First-principles data

Cs₂Sr₃Cl₈ [C2/m] by r2SCAN+rVV10 (remark: without LO-TO splitting) -> highest zone-center phonon 208 cm-1
Ca₇MgPt₂₄O₄₈ [Cmmm] by r²SCAN (remark: without LO-TO splitting) -> highest zone-center phonon 728 cm-1
orthorhombic CaTa₂O₆ by HSE (remark: without LO-TO splitting) -> highest zone-center phonon 922 cm-1
MgHfN₂ [I4₁/amd] by HSEsol (remark: without LO-TO splitting) -> highest zone-center phonon 588 cm-1
Sr₆HfO₈ [Fm3̄m] by HSE (remark: without LO-TO splitting) -> highest zone-center phonon 589 cm-1
ZrW₂O₈ [C2/m] by r²SCAN (remark: relaxed again to a c axis 8% longer than its try's; without LO-TO splitting) -> highest zone-center phonon 1024 cm-1 [experimental value: ZrW2O8 (P213): highest zone-centre phonon 1030 cm⁻¹ (powder, 298 K, Raman)]
Zn₂WO₄ [C2/c] by r2SCAN+U (remark: without LO-TO splitting) -> highest zone-center phonon 877 cm-1